DFT results

CoBe<sub>3</sub>(001) [I4/mmm]; DFT-r2SCAN; surface energy σ: 2.7 J m-2
Ti<sub>3</sub>NbIn<sub>2</sub>N<sub>2</sub> [P3m1]; DFT-r2SCAN; modulus of rigidity (G): 87 GPa; modulus of elasticity in tension: 220 GPa
spinel Lu<sub>2</sub>CdSe<sub>4</sub>(111); DFT-r2SCAN; surface energy σ: 0.7 J m-2
NbZn2Ga [P4/mmm], (112) surface; r2SCAN+rVV10; work function Φ: 4.3 eV
Nb<sub>48</sub>FeSi<sub>15</sub> [P1]; DFT-r2SCAN; atomic volume: 17 Å³ per atom
AlAsO<sub>3</sub> [R-3]; optB86b-vdW; density ρ: 3.95 g/cc; decomposition energy (negative if stable): 5 meV atom⁻¹
VSe [Pnma], no spin; DFT-r2SCAN; atomic volume: 16 Å³ per atom; vs lab value: VSe (P63/mmc): volume 16.59 Å³/atom (diffraction)
ordered Hg<sub>0.5</sub>Cd<sub>0.5</sub>Te [R3m]; DFT-r2SCAN; modulus of rigidity (G): 14 GPa; modulus of elasticity in tension: 37 GPa
ScBr [R-3m]; r2SCAN+rVV10; flatness of the minimum-surface-energy crystal shape: 3.63; area fraction of the dominant facet family in the Wulff shape: 65 %; average surface energy of the equilibrium crystal shape: 0.27 J m-2; ECS sphericity: 0.69
SrCu<sub>4</sub>Ga<sub>2</sub> [I4/mcm]; DFT-r2SCAN; density ρ: 7.06 g/cc; decomposition energy (negative if stable): 30 meV atom⁻¹; cohesive energy E<sub>c</sub>: 3.52 eV per atom; density of states at the Fermi energy: 0.39 per eV per atom
LaGeSe3 [P21/c]; the study of doping limits (r2SCAN+rVV10, against HSE06's band edges); p-type pinning energy relative to the VBM: 0.15 eV
Ta<sub>2</sub>CrRe [Fm-3m]; DFT-r2SCAN; atomic volume: 16 Å³ per atom